{"formula": "CoNiSi4", "sg": "I4_1/amd, No. 141", "xc": "MACE-MPA-0 (machine-learned potential)", "average volume per atom [Å3/atom]": 13.1}
{"formula": "ordered Si0.5Ge0.5", "sg": "P3m1, No. 156", "case": "under biaxial strain of +1.5% in the (11-20) plane", "xc": "GFN1-xTB (tight binding)", "average volume per atom [Å3/atom]": 23.6}
{"formula": "CdInTeSe", "sg": "P4/mmm, No. 123", "xc": "PBE+D4", "average volume per atom [Å3/atom]": 26.3}
{"formula": "ordered PbMnP0.25As0.75", "sg": "Pmm2, No. 25", "xc": "PBEsol", "average volume per atom [Å3/atom]": 20.0}
{"formula": "Pd5AgSn2", "sg": "Pmm2, No. 25", "case": "under 2.5 GPa pressure", "xc": "PBE", "average volume per atom [Å3/atom]": 16.5}
{"formula": "Ge2SeTe", "sg": "P4/mmm", "case": "at 1.5 GPa", "xc": "r2SCAN", "average volume per atom [Å3/atom]": 23.9}
{"formula": "W2Mo5CrN8", "sg": "Pm", "xc": "PBEsol", "average volume per atom [Å3/atom]": 9.7}
{"formula": "Ru3Ga", "sg": "P6_3/mmc, No. 194", "xc": "PBE", "average volume per atom [Å3/atom]": 14.0}
{"formula": "NaAlNBr", "sg": "R3m", "xc": "PBEsol", "average volume per atom [Å3/atom]": 23.4}
{"formula": "chalcopyrite AgAlTe2", "case": "under biaxial strain of +2.25% in the (001) plane", "xc": "SevenNet-l3i5+D3(BJ) (machine-learned potential)", "average volume per atom [Å3/atom]": 30.4, "experiment": "unstrained AgAlTe2 (I-42d): volume = 29.31 Å³/atom (diffraction)"}
{"formula": "cubic K2TeBr6", "sg": "Fm-3m", "xc": "MACE-MPA-0 (machine-learned potential)", "average volume per atom [Å3/atom]": 37.0, "experiment": "volume = 34.47 Å³/atom (diffraction)"}
{"formula": "zinc-blende InN", "xc": "PBEsol", "average volume per atom [Å3/atom]": 15.4, "experiment": "InN (P63mc): volume = 15.39 Å³/atom (diffraction)"}
{"formula": "CoPtPdRu", "sg": "Pmmm, No. 47", "xc": "PET-OMat-S (machine-learned potential)", "average volume per atom [Å3/atom]": 14.0}
{"formula": "ordered In0.5Al0.5N", "sg": "R-3m, No. 166", "xc": "vdW-DF-cx", "average volume per atom [Å3/atom]": 10.5}
{"formula": "ordered AlP0.5As0.5", "sg": "P-4m2, No. 115", "xc": "PET-OMat-S (machine-learned potential)", "average volume per atom [Å3/atom]": 22.2}
{"formula": "ReO3", "sg": "P6322", "case": "-3% biaxial strain in the (0001) plane", "xc": "PBE", "average volume per atom [Å3/atom]": 11.0, "experiment": "unstrained ReO3 (Pm-3m): volume = 13.02 Å³/atom (diffraction)"}
{"formula": "Ti3Ir3GeSi2", "sg": "P-62m", "xc": "MACE-MPA-0 (machine-learned potential)", "average volume per atom [Å3/atom]": 14.9}
{"formula": "TaNbMo2S8", "sg": "Imm2", "case": "+1% biaxial strain in the (010) plane", "xc": "rev-vdW-DF2", "average volume per atom [Å3/atom]": 18.8}
{"formula": "CaC2-I", "sg": "I4/mmm, No. 139", "xc": "PBEsol", "average volume per atom [Å3/atom]": 15.5, "experiment": "CaC2 (P-1): volume = 16.32 Å³/atom (diffraction)"}
{"formula": "Pb2ZrRuO6", "sg": "I4/m, No. 87", "xc": "PBE", "average volume per atom [Å3/atom]": 13.5}
{"formula": "Mn2Cu3", "sg": "C2/m, No. 12", "case": "under biaxial strain of +3% in the (001) plane", "xc": "PBEsol", "average volume per atom [Å3/atom]": 12.2}
{"formula": "Cd4S2TeSe", "sg": "Pm", "case": "Pm order with 46% unlike pairs", "xc": "r2SCAN", "average volume per atom [Å3/atom]": 28.5}
{"formula": "CaMg5SnGeO2", "sg": "Amm2, No. 38", "xc": "optB88-vdW", "average volume per atom [Å3/atom]": 17.1}
{"formula": "Hg2O", "sg": "Pn-3m, No. 224", "xc": "PET-OMAD-S (machine-learned potential)", "average volume per atom [Å3/atom]": 22.0}